Computed values

## orthorhombic Na2H4O2BrI [Pmm2, orthorhombic]
LDA results
remark: doubtful: it includes the strain energy of another functional's geometry
energy of formation: -1.41 eV/atom

## tetragonal Zn4HgSTe4 [I-4, tetragonal]
MACE-MPA-0 (machine-learned potential) results
energy of formation: -0.46 eV/atom

## tetragonal intermetallic Mg3ZnZr4Bi4 [I4mm, tetragonal]
BEEF-vdW results
energy of formation: -0.31 eV/atom

## orthorhombic Zn2CdTe3 (zinc cadmium telluride) [Cmc2_1, orthorhombic]
PET-MAD-S 1.6+D3(BJ) (machine-learned potential) results
energy of formation: -0.55 eV/atom

## trigonal MoHfS2Te2 [P3m1, trigonal]
TM results
remark: doubtful: it includes the strain energy of another functional's geometry
energy of formation: -0.79 eV/atom

## orthorhombic intermetallic MgScZnGa [Pmmm, orthorhombic]
GGA-PBEsol results
energy of formation: -0.39 eV/atom

## trigonal MgHg2Te3 (magnesium mercury telluride) [P3m1, trigonal]
HSE results
energy of formation: -0.52 eV/atom

## rhombohedral WReTe4 (tungsten rhenium telluride) [R3m, rhombohedral]
r²SCAN results
remark: doubtful: it includes the strain energy of another functional's geometry
energy of formation: 0.05 eV/atom

## TaSn3S5TeSe2 [Pm]
optB88-vdW results
energy of formation: -0.53 eV/atom

## trigonal Al4In2P5As [P3m1, trigonal]
PET-OMAD-S (machine-learned potential) results
energy of formation: -0.41 eV/atom

## CaCoS2O8 [C2/m]
GGA-PBEsol results
energy of formation: -1.73 eV/atom

## monoclinic sodium zirconate [C2/c, monoclinic]
SevenNet-l3i5 (machine-learned potential) results
energy of formation: -2.49 eV/atom
measured: formation enthalpy -1686 kJ/mol (powder, 298.15 K, hydrofluoric-acid solution calorimetry)

## tetragonal BaSr3AsBiO [I4mm, tetragonal]
r²SCAN results
energy of formation: -1.79 eV/atom

## orthorhombic Y3TaSe7 (yttrium tantalum selenide) [Cmcm, orthorhombic]
rVV10 results
remark: doubtful: it includes the strain energy of another functional's geometry
energy of formation: -1.35 eV/atom

## RbZnI3 [Cmc21]
SevenNet-l3i5 (machine-learned potential) results
energy of formation: -1.10 eV/atom

## rhombohedral Cd4HgSe5 (cadmium mercury selenide) [R3m, rhombohedral]
GGA-PBEsol results
energy of formation: -0.49 eV/atom

## tetragonal CuHg2GaS4 (copper mercury gallium sulfide) [I-4, tetragonal]
HSE results
energy of formation: -0.49 eV/atom

## orthorhombic Sn3ZnSe4 (tin zinc selenide) [Amm2, orthorhombic]
r²SCAN results
energy of formation: -0.42 eV/atom

## Ga2Sc3N5 [R3m]
MACE-MPA-0 (machine-learned potential) results
energy of formation: -1.14 eV/atom

## tetragonal intermetallic SrYIn4 [I-4m2, tetragonal]
GGA-PBEsol results
energy of formation: -0.34 eV/atom

## ScAlTa2O8 [Cmmm]
r²SCAN results
energy of formation: -3.29 eV/atom

## tetragonal V2Se (vanadium selenide) [P4/nmm, tetragonal]
HSE06+D3(BJ) results
energy of formation: -0.55 eV/atom

## tetragonal K2NaLuF6 (potassium sodium lutetium fluoride) [I4/m, tetragonal]
AM05 results
remark: doubtful: it includes the strain energy of another functional's geometry
energy of formation: -3.24 eV/atom

## trigonal Ga6NP4As [P3m1, trigonal]
GGA-PBEsol results
energy of formation: -0.28 eV/atom